PBEsol run on Mg6Se5S (No. 189) finished: effective mass of electrons = 0.25 m_e
LDA run on ZrSn2SSe5 (P3m1) finished: computed energy gap = 0.5 eV
PBEsol+SOC run on NiPt (No. 51) finished: net spin moment = 0.5 Bohr magnetons per atom [experiment: Ni0.5Pt0.5 (alloy, Fm-3m): saturation moment per atom = 0.22 μB (average moment per atom)]
HSE06 run on vacancy-ordered double perovskite cesium tellurium iodide finished: atomic volume = 48 A^3/atom